crystal & symmetry & method & volume [Å3/atom] & experiment \\
\hline
Ca$_{2}$Cu$_{2}$Ge$_{3}$ & Cmcm & r²SCAN & 19 & - \\
V$_{5}$Ge$_{2}$Si & I4/mcm & r²SCAN & 13 & - \\
chromium tetraphosphide & Cc & r²SCAN & 16 & - \\
Cs3RbK2As2 & P3m1 & r2SCAN+rVV10 & 42 & - \\
ZrAuZn$_{2}$ & Cmcm & r²SCAN & 17 & - \\
ordered Ba$_{0.5}$Ca$_{0.5}$F & R-3m & r²SCAN & 26 & - \\
K$_{6}$Ti$_{2}$O$_{7}$ & P2$_{1}$/c & r²SCAN & 19 & volume 19.16 Å³/atom (diffraction) \\
Ca3BiP & C2/m & r2SCAN+rVV10 & 29 & - \\
Ba$_{2}$CuMgMo$_{2}$F$_{14}$ & C2/c & r2SCAN+U & 14 & - \\
Ba$_{5}$Sr$_{2}$In$_{5}$ & R-3m & r²SCAN & 41 & - \\
ZrTi$_{5}$Co$_{6}$ & Cmmm & r²SCAN & 14 & - \\
MgNi$_{2}$O$_{4}$ & Pmmn & r2SCAN+U & 10 & - \\
La$_{4}$Rh$_{3}$Pd & Pmm2 & r²SCAN & 24 & - \\
Ca2Rh5AlB2 & P4/mbm & r²SCAN & 14 & - \\
Ca$_{2}$CoRhO$_{6}$ & P-1 & r2SCAN+U & 11 & - \\
AgPbPuCl$_{6}$ & P4$_{2}$nm & r2SCAN+U & 30 & - \\
TaNi$_{6}$In & P4/mmm & r²SCAN & 12 & - \\
Na$_{3}$Ba$_{2}$B$_{6}$O$_{12}$F & P6$_{3}$/m & r²SCAN & 12 & volume 12.32 Å³/atom (296 K, diffraction) \\
La$_{8}$IrCu$_{2}$ & C2/m & r²SCAN & 30 & - \\
MgHfCuZn & F-43m & r²SCAN & 16 & - \\
Dy$_{2}$HoIn$_{3}$Te$_{6}$ & C2/m & r2SCAN+rVV10 & 33 & - \\
Sr3MoO6 & P21/c & r²SCAN & 15 & - \\
YCuSi & P-6m2 & r²SCAN & 19 & YCuSi (P63/mmc): volume 18.49 Å³/atom (diffraction) \\
LiRuCl$_{6}$ & C2/m & r2SCAN+rVV10 & 22 & - \\